Computed values

At the GW (G0W0 from r2SCAN) level, ordered SnPtS3.5Te0.5 (space group Cm) shows a computed widest gap near the Fermi level of 1.372 eV and a computed gap between filled and empty levels of 1.372 eV.
According to hybrid DFT (HSE06), famatinite-type In0.75Ga0.25As (space group I-42m) has a computed widest gap near the Fermi level of 0.557 eV and a computed gap between filled and empty levels of 0.557 eV. As measured, In0.75Ga0.25As (alloy, F-43m) has a band gap of 0.57 eV (13 K, photoluminescence).
According to N12, a neutral tellurium-on-selenium antisite defect (site 5 of 5) in ordered CdS0.25Se0.625Te0.125 (space group Cm) (32-atom cell) has a computed widest gap near the Fermi level of 0.378 eV and a computed gap between filled and empty levels of 0.378 eV.
According to mBJ, titanium at the silicon position in chalcopyrite magnesium silicon phosphide (1 in 8) has a computed widest gap near the Fermi level of 1.770 eV and a computed gap between filled and empty levels of 1.770 eV. As measured, undoped MgSiP2 (chalcopyrite, I-42d) has a band gap of 2.03 eV.